Simulation summary

Formula, Space group, Functional, Remark, Result, experiment
Ga4P2AsSb, P3m1, PET-OMat-S (machine-learned potential), -, volume 23.8 Å³/atom, -
alpha-caesium antimony chloride, P-3m1, DD-r2SCANH, -, calculated band-gap energy 4.06 eV, "optical gap 2.96 eV (powder, absorption edge)"
Rb2CsKAg4Te4, C2/m, DFT-r2SCAN, -, lowest zone-centre optic mode frequency (negative when imaginary) 32.37 1/cm, -
Ga8P3As4Sb, Pm, DFT (LDA), doubtful: it includes the strain energy of another functional's geometry, formation energy per atom -0.29 eV per atom, -